Sr5Ge3 (I4/mcm): calculated and measured properties

### Lattice constant a
| source | value | notes |
|---|---|---|
| experiment | 8.134 Å | 298 K, diffraction |
| DFT-r2SCAN | 8.153 Å | calculated |

### Volume
| source | value | notes |
|---|---|---|
| experiment | 32.61 Å³/atom | 298 K, diffraction |
| DFT-PBE | 33.24 Å³/atom | calculated |
| DFT-r2SCAN | 32.88 Å³/atom | calculated |
| r²SCAN+rVV10 | 32.37 Å³/atom | calculated |

### Lattice constant c
| source | value | notes |
|---|---|---|
| experiment | 15.771 Å | 298 K, diffraction |
| DFT-r2SCAN | 15.81 Å | calculated |